DFT results

Stillinger-Weber (force field) predicts that CdHg$_{2}$Se$_{2}$Te (space group Cmc2$_{1}$) has a volume of 29.9 Å³/atom.
DFT-HSE06 gives Y$_{4}$RuCu$_{3}$(110) (space group P4/mmm) (7.2 Å film) a work function of 3.34 eV.
DFT-r2SCAN predicts that substitutional Ag on the Au site in MnPd$_{9}$Au$_{2}$ (space group P4/mmm) (1 in 4) has a lattice constant a of 3.925 Å, a lattice constant c of 11.91 Å, a mean distance from the doped site to its 12 nearest neighbours of 2.802 Å and a change in volume per atom of -0.133 %.
MACE-MPA-0 (machine-learned potential) predicts that Nb$_{5}$Sn (space group Cmmm) has a lowest optical phonon at the zone centre (negative if imaginary) of 84.78 cm⁻¹.
PET-OMat-S (machine-learned potential) gives La$_{4}$HfAs$_{5}$ (space group I4) a bulk modulus of 66 GPa.
PBEsol+DMFT gives substitutional Fe on the Mn site (next to 1 Ag, 5 Mn and 8 Pd) in Mn$_{4}$Pd$_{5}$Ag (space group P4/mmm) (25% Fe) (remark: not the ground state) a largest lasting moment of a d shell in the paramagnet of 4.039 μB and a largest instantaneous moment of a d shell of 4.116 μB.
r2SCAN+SOC gives SrRuP(100) (space group P4/nmm) (4.0 Å film) a density of states within about 0.2 eV of the Fermi level of 0.815 states/eV per atom.
DFT-PBEsol gives substitutional Cd on the In site (site 2 of 5) in In$_{5}$AlPSb$_{5}$ (space group P1) (1 in 20) a substitution energy of 0.30 eV.
HSE12s gives a (001) thin film of PtNi$_{2}$ (about 11 Å thick, with Cu for the outermost Ni) (remark: doubtful: the cells may be in different spin or electronic states, so their differences needn't come from the stated change) a density of states within about 0.2 eV of the Fermi level of 0.309 states/eV per atom, a spin polarisation near the Fermi level of -31.43 % and a largest spin moment on one atom of 0.988 μB.
DFT-r2SCAN predicts that BaPtAuBiSb(010) (space group P2$_{1}$/m) (7.2 Å film) has a work function of 3.81 eV.
optB88-vdW gives substitutional Cs on the Ba site (12-fold site) in Ba$_{3}$Ti$_{4}$O$_{9}$ (space group R$\bar{3}$m) (1 in 6) (remark: doubtful: it includes the strain energy of another functional's geometry) a substitution energy of 2.00 eV.
DD-r2SCANH gives substitutional F on the O site (5-fold site) in MgLa$_{2}$TiO$_{6}$ (space group C2/m) (1 in 18) a calculated gap between filled and empty levels of 0.000 eV, a net spin moment of the cell of 1 μB and a largest spin moment on one atom of 0.353 μB.
r2SCAN+D3(BJ)-ATM gives neutral O at an interstitial site in PtSTe (space group C2/m) (36-atom cell) a density of states within about 0.4 eV of the Fermi level of 0.212 states/eV per atom.
rVV10 gives a two-dimensional crystal of WMo$_{2}$S$_{4}$Te$_{2}$ (space group Cm) (2 layers) a cleavage energy of 0.49 J/m2.
When YTaO4 (P2/c) is measured, the optical gap is 5.1 eV (at an unstated temperature, from absorption and luminescence, on a powder). OFR2 predicts that M'-yttrium orthotantalate (space group P2/c) has a calculated widest gap near the Fermi level of 4.117 eV and a calculated gap between filled and empty levels of 4.117 eV.
DFT-PBEsol predicts that the (110) surface of MgY2 (space group P4/mmm) (7.8 Å film) has a surface energy of 1.04 J/m2.
PBEsol+DMFT predicts that substitutional Ca on the Ni site in NiO (nickel monoxide) (space group R$\bar{3}$m) (1 in 14) has a largest lasting moment of a d shell in the paramagnet of 1.884 μB and a largest instantaneous moment of a d shell of 1.912 μB.
SG4 predicts that a neutral vacant Sc site (14-fold site) in Sc$_{3}$Cu (space group Immm) (36-atom cell) has a density of states within about 0.4 eV of the Fermi level of 1.297 states/eV per atom.
DFT (LDA) predicts that Ti$_{6}$CoCu(100) (space group I4/mmm) (6.3 Å film) has a density of states within about 0.2 eV of the Fermi level of 1.431 states/eV per atom.
DFT-HSE06 predicts that neutral antisite Te on the Se sublattice in Mo$_{2}$S$_{2}$SeTe (space group R3m) (24-atom cell, from the pure elements) (remark: doubtful: it includes the strain energy of another functional's geometry) has a defect formation energy of 0.68 eV.
DFT-HSE06 gives Au substituting for Hg in β-HgS (space group F-43m) (1 in 27) (remark: doubtful: the run may have ended in a false, metastable or unconverged electronic or spin state) a net spin moment of the cell of 3 μB and a largest spin moment on one atom of 0.287 μB.
PET-MAD-S 1.6 (machine-learned potential) predicts that PbCdSn$_{2}$S$_{4}$ (space group C2/m) has a bulk modulus of 41 GPa.
BEEF-vdW predicts that PtPdCu$_{6}$ (space group P4/mmm) has a density of states within about 0.4 eV of the Fermi level of 0.387 states/eV per atom.
optB88-vdW gives Mn$_{2}$CoAl (space group F$\bar{4}$3m) (remark: doubtful: the moment doesn't fit the electron count, so bands are partly filled on this k-mesh) a largest spin moment on one atom of 3.099 μB.